As measured, InP (F-43m) has a cohesive energy of 3.48 eV per atom. According to diffusion Monte Carlo, InP (on the r2SCAN+rVV10 structure) has a cohesive energy of 3.27 eV per atom.
At the r²SCAN level, AsSeI in P21/c shows a cohesive energy of 2.40 eV per atom.
Experiment gives Cr2O3 (R-3c) a = 4.959, c = 13.594 Å (rhombohedral). According to BLYP, α-Cr2O3 has an a-axis length of 5.002 Å and a lattice parameter c of 13.911 Å.
Measurements on CuSbS2 (Pnma) find a = 6.018, b = 3.796, c = 14.495 Å (diffraction, on the paper's own axes). At the B3LYP level, chalcostibite CuSbS2 in Pnma shows an a-axis length of 6.244 Å, a unit-cell edge length b of 3.885 Å and a lattice parameter c of 15.390 Å.
At the r²SCAN0 level, MnP-type PdGe shows a ΔHf of -0.5 eV per atom.
Experimentally, KBO2 (R-3c) has a volume of 14.37 Å³/atom (diffraction). According to PBE0, KBO2 in R-3c has a V/N of 15 Å3/atom.
At the RPBE level, rutile-type MnF2 (remark: in its own antiferromagnetic order) shows a magnetization M of 0.0 Bohr magnetons per atom.
As measured, FeF2 (P42/mnm) has a bulk modulus of 99.6 GPa (rutile, isothermal, ultrasonic). According to RPA, rutile FeF2 (on the r2SCAN+U structure) has a bulk modulus B0 of 107 GPa.
Experiment gives PtTe (R-3m) a = 3.953, c = 19.794 Å (single crystal, 200 K, single-crystal X-ray diffraction). At the r²SCAN level, PtTe in R-3m shows an a-axis length of 3.979 Å and a lattice parameter c of 20.671 Å.
When Bi2O2Se (I4/mmm) is measured, the formation enthalpy is -438 kJ/mol (give or take 0.035, at 298 K, from decomposition pressures). At the vdW-DF-cx level, Bi2O2Se in I4/mmm shows a ΔHf of -1.1 eV per atom.
When ZrFe2 (Fd-3m) is measured, the volume is 14.83 Å³/atom (diffraction). At the r²SCAN0 level, C15 ZrFe2 in Fd-3m shows a V/N of 16 Å3/atom.
According to revPBE, Rb3Nb2AsSe11 in Cc has an a-axis length of 15.834 Å, a unit-cell edge length b of 14.478 Å, a lattice parameter c of 10.596 Å and a β of 96.88 °.
At the PBE level, TlAsSe2 in P21/c shows an a-axis length of 6.452 Å, a unit-cell edge length b of 24.850 Å, a lattice parameter c of 12.944 Å and a β of 110.51 °.
At the revPBE level, C15 RbBi2 shows a V/N of 40 Å3/atom.
Experimentally, FePt (P4/mmm) has a formation enthalpy of -45.9 kJ/mol (give or take 0.02). According to r²SCAN+D3, L10 FePt in P4/mmm has a ΔHf of -0.3 eV per atom.
As measured, TaCl3 (Fd-3m) has a volume of 41.17 Å³/atom (diffraction). According to MACE-MPA-0 (a learned potential that was trained on PBE), at its own relaxed structure and not DFT's, TaCl3 in C2/m has a V/N of 24 Å3/atom.
At the optB88-vdW level, Li2In2SiSe6 in Cc shows a ΔHf of -0.8 eV per atom.
Experiment gives BeTe (F-43m) a band gap of 2.8 eV (indirect). According to G₀W₀@r²SCAN, zinc-blende BeTe (on the r2SCAN structure) has a calculated energy band gap of 3.3 eV.
At the G₀W₀@r²SCAN, plus r²SCAN's shift by spin-orbit coupling level, Cs3Nb2AsSe11 in Cc (on the r2SCAN+rVV10 structure) shows a calculated energy band gap of 2.4 eV.
Experimentally, FeS2 (Pa-3) has a formation enthalpy of -171.5 kJ/mol (298 K). According to PBE0, pyrite FeS2 in Pa-3 has a ΔHf of -0.4 eV per atom.
At the r²SCAN level, WAl4 in Cm shows a cohesive energy of 4.62 eV per atom.
As measured, PbCl2 (Pnma) has a = 7.605 Å (compiled crystal data, on the paper's own axes). According to revPBE+D3, cotunnite (PbCl2) in Pnma has an a-axis length of 7.580 Å, a unit-cell edge length b of 4.559 Å and a lattice parameter c of 9.083 Å.
At the r²SCAN0 level, B1 CeN (remark: in its own antiferromagnetic order) shows a magnetization M of 0.0 Bohr magnetons per atom.
According to OFR2, α-Mg3Bi2 in P-3m1 has a V/N of 27 Å3/atom.